In experiments on HfPtSn (F-43m), a = 6.31 Å (diffraction).
Task: estimate the PBE+D3 result for HfPtSn [F-43m].
Answer: a-axis lattice constant 6.328 Å

Measurements on HgCl2 (Pnma) find a formation enthalpy of -224.3 kJ/mol, or -0.7749 eV/atom (orthorhombic).
Q: What does HSE06 give for HgCl2 [Pnma] (remark: it relaxed far from the starting structure)?
A: The enthalpy of formation is -0.74 eV atom⁻¹.